Calculated properties

At the HSE06 level, B$_3$PSb$_2$ (#156) shows a lowest optical phonon at the zone centre (negative if imaginary) of 92.30 cm⁻¹.

According to r2SCAN, Zr$_3$PtCu$_2$Zn$_3$ (#189) (remark: doubtful: it relaxed to a cell whose proportions differ from the given one's by over 8%) has a lowest optical phonon at the zone centre (negative if imaginary) of 98.22 cm⁻¹.

According to LDA, hcp Cu (#194) has a volume of 11 Å³ per atom. When Cu (Fm-3m) is measured, the volume is 11.81 Å³/atom (diffraction).

According to PBEsol, TaNb$_3$As$_4$ (#5) has a formation energy of -0.7 eV per atom.